Computed values

Ge2Bi2Te5 (No. 8), +2% biaxial strain parallel to (100), zero out-of-plane strain / PBE / energy relative to the unstrained cell 6.350 meV/atom / mean in-plane stress, positive in tension 1.428 GPa
4H-SiC (P63mc) / PBE0 / calculated smallest direct gap 5.298 eV; vs experiment: SiC (cubic, F-43m): smallest direct gap 6.0 eV (300 K)
B2 RbBr / PBE+D3(BJ) / mean electronic relative permittivity 2.910 / long-wavelength refractive index (mean over directions) 1.706 / birefringence (extraordinary less ordinary index) 0.000; vs experiment: RbBr (Fm-3m): refractive index 1.553 (powder, at 589 nm, grain immersion in white light); RbBr (phase not stated): electronic permittivity 2.3 (from n squared)
Sn3HfF10 (No. 47), at a pressure of 9 GPa / PBE / longest distance from Hf to its first shell of neighbours 2.161 Å / change in volume -9.069 %
SnGeO4 (Cmmm), +1.5% uniaxial strain along [010] / rigid-ion Morse (force field) (remark: without LO-TO splitting) / highest zone-center phonon 901 cm⁻¹
α-ScHO2 (Pnma) / rev-vdW-DF2 / volume 9.9 Å³ per atom
L11 NiCu (R-3m), +2% biaxial strain in the (0001) plane, other dimensions held / PET-OMat-S (machine-learned potential) / energy relative to the unstrained cell 11.04 meV/atom / mean in-plane stress, positive in tension 7.525 GPa
Mg2SnSiN4 (No. 82), biaxially strained by +1.5% in the (100) plane / PBE / energy relative to the unstrained cell 3.508 meV/atom / mean in-plane stress, positive in tension 3.026 GPa
GeSi2O6 (No. 5) / PET-OMAD-S (machine-learned potential) / volume 13.1 Å³ per atom
rock-salt TiN (Fm-3m), +3% biaxial strain in the (110) plane, other dimensions held / PBEsol / mean distance to the nearest neighbour 2.135 Å / shortest distance from Ti to its first shell of neighbours 2.135 Å / longest distance from Ti to its first shell of neighbours 2.166 Å
CoCu3 (No. 65) / rSCAN / density of states within about 0.2 eV of the Fermi level 0.495 states/eV per atom / mean Fermi velocity 4.520 10⁵ m/s / spin polarisation near the Fermi level -45.35 % / largest spin moment on one atom 1.869 μB
MgZnSc4Se8 (F-43m), -2% biaxial strain in the (001) plane / PBEsol / electron effective mass 0.25 electron masses
GeSc2Se2Te2 (No. 44), uniaxial strain ∥ [010]: -1% / PET-OMAD-S (machine-learned potential) / volume 25.3 Å³ per atom
TaReSe4 (No. 187) / r²SCAN / magnetic moment 0.09 μB per atom
V2S3Se, 2D sheet, biaxially strained in plane by +1% / HSEsol (remark: doubtful: this k-mesh is coarse for a metal) / electron affinity 5.65 eV
La3In4Cl (I4/mcm), -4.5% biaxial strain in the (100) plane, other dimensions held / PBEsol / mean distance to the nearest neighbour 2.858 Å / shortest distance from Cl to its first shell of neighbours 2.779 Å / longest distance from Cl to its first shell of neighbours 3.265 Å
SnSeTe, 2D sheet / LDA / density of states within about 0.2 eV of the Fermi level 0.672 states/eV per atom
CuBiBr2I2 (No. 10) / vdW-DF-C09 / electron effective mass 0.52 electron masses
NaH2PO3Te (No. 8) / MACE-MPA-0 (machine-learned potential) (remark: doubtful: it relaxed to a cell whose proportions differ from the given one's by over 8%) / formation energy -1.44 eV per atom
4H-ZnS (P63mc) / vdW-DF-cx / calculated smallest direct gap 2.098 eV; vs experiment: band gap 3.85 eV (4H)
Sm2YCdZn4 (No. 166), uniaxial strain ∥ [0001]: -3% / LDA / mean transverse strain 0.590 %
Ta2Pt2SSe7 (No. 6) / LDA / density of states within about 0.4 eV of the Fermi level 0.368 states/eV per atom
WMoS2Te2 (Pm) / vdW-DF-cx / density of states within about 0.4 eV of the Fermi level 0.324 states/eV per atom
LiNi3Cu3Ga (No. 38), lattice fixed to that of LiNi3Cu3Sn / r²SCAN / mean distance to the nearest neighbour 2.538 Å / mean distance from the Ga site to its 12 nearest neighbours 2.598 Å